Al2O3 (R3m, No. 160), +2.4% uniaxial strain along [0001]; DFT-PBE; E_strained − E_unstrained: 5.291 meV/atom; uniaxial normal stress (compression negative): 7.812 GPa
Ta5Hf2N7 (C2/m, No. 12), on the lattice of Hf2Ru5N7; DFT-PBE; average nearest-neighbor distance ⟨dNN⟩: 2.156 Å; average distance from the Ta site to its 6 nearest neighbors: 2.177 Å
WHfLi2O6 (R3, No. 146), -4.5% uniaxial strain along [0001]; PW91; theoretical minimum direct band gap: 3.178 eV
RuZrSr2O6 (I4/m, No. 87), at 4.5 GPa; DFT-PBEsol; electronic DOS in a window of about ±0.2 eV centered on the Fermi energy: 0.256 states/eV per atom; spin polarization P close to the Fermi level: -90.51 %; largest local magnetic moment (spin contribution): 1.382 μ_B
Al2ScGaO6 (R3, No. 146), +1% biaxial strain in the (0001) plane; DFT-PBEsol; lattice strain perpendicular to the (0001) planes: -0.694 %
MoW3GeSi7 (Imm2, No. 44), +2.4% biaxial strain in the (001) plane; PBE+rVV10L; electronic DOS in a window of about ±0.4 eV centered on the Fermi energy: 0.137 states/eV per atom
GaGdO3 (R3c, No. 161); MACE-MPA-0 (machine-learned potential); lowest zone-centre optic mode frequency (negative when imaginary): 103.8 cm⁻¹
BiAgEu (P63/mmc, No. 194); PET-OMat-S (machine-learned potential); cell volume per atom: 29.1 Å^3/atom; vs measured: volume = 27.94 Å³/atom (diffraction)
Cu3InO2 (Pmma, No. 51), at 4 GPa; DFT-r2SCAN; cell volume per atom: 14.3 Å^3/atom
Ge7C (P-43m, No. 215), -1.5% biaxial strain in the (001) plane; SevenNet-l3i5 (machine-learned potential); cell volume per atom: 20.8 Å^3/atom
HfMoN2 (P-6m2), -1.6% uniaxial strain along [1-100]; DFT-r2SCAN; electronic DOS in a window of about ±0.2 eV centered on the Fermi energy: 0.394 states/eV per atom
Cd2Zr (I4/mmm, No. 139), -3% biaxial strain in the (001) plane; DFT-PBEsol (remark: without LO-TO splitting); top zone-centre optical mode: 165 cm⁻¹
ordered Ge1.5Si1.5N4 (R3, No. 146); DFT-PBEsol; lowest zone-centre optic mode frequency (negative when imaginary): 171.5 cm⁻¹; mean clamped-ion dielectric constant: 5.175; zero-frequency electronic refractive index (directional average): 2.275; birefringence Δn (ne − no): 0.011
antifluorite PbMg2, at 1.5 GPa; EAM (force field); cell volume per atom: 29.2 Å^3/atom; vs measured: PbMg2 (Fm-3m) at ambient pressure: volume = 26.38 Å³/atom (293 K, diffraction)
WVCN (P3m1, No. 156); SevenNet-l3i5 (machine-learned potential); C44: 130.6 GPa; Poisson's ratio (Voigt–Reuss–Hill average): 0.276; polycrystalline P-wave velocity: 6.870 km s⁻¹; shear sound speed (polycrystalline): 3.822 km s⁻¹; Debye temperature derived from elastic moduli: 593.5 K
rhombohedral Sb, at 4.5 GPa; PBE+D3(BJ) (remark: without LO-TO splitting); top zone-centre optical mode: 123 cm⁻¹; vs measured: Sb (rhombohedral beta-phase (grey arsenic type), R-3m) at ambient pressure: highest zone-centre phonon = 149.2 cm⁻¹ (Raman spectroscopy)